ZrSn2S2Se4 [#156], +1.2% uniaxial deformation along [0001] by rVV10 → lowest q = 0 optical phonon frequency ν_opt (minus sign if imaginary) 18.35 cm-1
Sc4AsSbBi2 [#10] by PET-MAD-S 1.6 (machine-learned potential) → lowest q = 0 optical phonon frequency ν_opt (minus sign if imaginary) 56.68 cm-1
VPt4 [#87] by PBEsol → lowest q = 0 optical phonon frequency ν_opt (minus sign if imaginary) 104.9 cm-1
AgSn2Br5 [#15] by r2SCAN → lowest q = 0 optical phonon frequency ν_opt (minus sign if imaginary) 12.04 cm-1, average high-frequency dielectric constant 5.124, orientationally averaged refractive index in the long-wavelength limit 2.264
GeO2 [#72] by r2SCAN → lowest q = 0 optical phonon frequency ν_opt (minus sign if imaginary) -90.80 cm-1, average high-frequency dielectric constant 2.790, orientationally averaged refractive index in the long-wavelength limit 1.670; vs experiment: GeO2 (P42/mnm): electronic permittivity = 4.4 (along c); GeO2 (quartz, P3121): refractive index = 1.735
In6WO12 [#148], biaxial ε_∥ = +3%, (0001) plane by r2SCAN → lowest q = 0 optical phonon frequency ν_opt (minus sign if imaginary) 68.28 cm-1, average high-frequency dielectric constant 4.891, orientationally averaged refractive index in the long-wavelength limit 2.212, extraordinary minus ordinary refractive index -0.053
Rb2LiOCl [#123] by PET-MAD-S 1.6 (machine-learned potential) → lowest q = 0 optical phonon frequency ν_opt (minus sign if imaginary) 44.65 cm-1, mean phonon thermal conductivity κ_ph at a temperature of 300 K 4.617 W/(m K), κ_ph(300 K) perpendicular to the c axis 1.690 W/(m K), κ_L along the c axis at 300 K 10.47 W/(m K), average lattice thermal conductivity of the isotopically pure crystal at 300 K 4.854 W/(m K)
Mg2SiO4 [Fd-3m], -2.4% biaxial strain in the (001) plane by PBEsol → lowest q = 0 optical phonon frequency ν_opt (minus sign if imaginary) 194.9 cm-1, average high-frequency dielectric constant 3.095, orientationally averaged refractive index in the long-wavelength limit 1.759, extraordinary minus ordinary refractive index 0.018; vs experiment: unstrained Mg2SiO4 (forsterite, Pnma): size of the birefringence = 0.035 (at 589 nm); unstrained Mg2SiO4 (olivine): refractive index = 1.651 (at 589 nm, mean index)
AlAsO4 [#13] by HSE06 → lowest q = 0 optical phonon frequency ν_opt (minus sign if imaginary) 236.4 cm-1
InAl3P3Sb [#156], lattice fixed to that of InGa3P3Sb by HSE06 → lowest q = 0 optical phonon frequency ν_opt (minus sign if imaginary) 51.07 cm-1
Li4MgN2 [#166] by PET-OMat-S (machine-learned potential) → lowest q = 0 optical phonon frequency ν_opt (minus sign if imaginary) 182.2 cm-1
KRbLaYTe4 [#10], biaxial ε_∥ = -1.6%, (001) plane by SOGGA → lowest q = 0 optical phonon frequency ν_opt (minus sign if imaginary) 43.69 cm-1